Computed values

In experiments on LiZnGe (P-6m2), the volume is 16.49 Å³/atom (diffraction). LiZnGe (space group P6̄m2) was studied in r²SCAN, where its cell volume per atom equals 16.1 Å³ per atom.
Experiment gives BaEr2Se4 (Pnma) a volume of 27.92 Å³/atom (100 K, diffraction). BaEr₂Se₄ (space group Pnma) was studied in HSEsol, where its cell volume per atom equals 27.5 Å³ per atom.